DFT results

At the r2SCAN, for the best-conducting or the mean polarisation level, TiHO in Pmmn shows a ħω_p of the lowest plasmon (most conductive polarisation or polarisation average) of 3.04 eV.
At the r2SCAN+rVV10 level, Mg4ZnTe5 in I-4 shows a magnetic moment of 0.00 Bohr magnetons per atom.
At the r2SCAN+rVV10 level, BaCd2P2 in P-3m1 shows a V/N of 25.3 Å^3/atom.
At the DFT-r2SCAN level, Ca2ScSbO6 in P2_1/c, monoclinic shows a bulk modulus of 163 GPa.
At the r2SCAN+rVV10 level, Tl2AcAuTe3 in R3m shows a magnetic moment of 0.00 Bohr magnetons per atom.
At the DFT-r2SCAN level, scandium osmium telluride (Sc6OsTe2) in P-62m, hexagonal shows a V/N of 22.2 Å^3/atom. As measured, it has a volume of 21.63 Å³/atom (diffraction).
According to r2SCAN+rVV10, SrThN2 in I41/amd has a ΔHf of -1.55 eV per atom.
According to r2SCAN+rVV10, thallium tin selenide (Tl4SnSe3) in I4cm, tetragonal has a ΔHf of -0.43 eV per atom.
At the DFT-PBE level, tantalum antimonide (TaSb2) in C2/m, monoclinic (wavelength: 633, thickness: 10) shows a CIELAB chroma C*ab of 1, a total solar absorptance of a smooth, flat surface of 49 %, a visible light transmittance of a film 10 nm thick of 17 %, a width of the hyperbolic energy window of 0.00 eV and a ΔR between polarizations at 633 nm of 10 points.
According to r2SCAN+rVV10, sodium platinum selenide (NaPt2Se3) in R-3m, rhombohedral has a calculated minimum direct band gap of 0.77 eV.
At the r2SCAN, from the optical spectrum level, Ti2WAl intermetallic in Fm-3m, cubic (wavelength: 633, thickness: 10) shows a Drude plasma frequency of 3.58 eV.
According to r2SCAN+D4, YSeCl in Pnma, orthorhombic has a V/N of 26.0 Å^3/atom.
According to r2SCAN+rVV10, Be2(BO3)F in R32, rhombohedral has a ρ of 2.26 g/cm3 and an atomisation energy per atom of 6.39 eV per atom.
According to DFT-HSE06, Lu2OsI2 in R-3m has a calculated E_gap of 0.00 eV.
At the DFT-r2SCAN level, calcium tin nitride (CaSnN2) in R-3m, rhombohedral shows a magnetic moment of 0.00 Bohr magnetons per atom.
According to DFT-r2SCAN, Mg2PdGa3 in Cmcm has a calculated E_gap of 0.00 eV.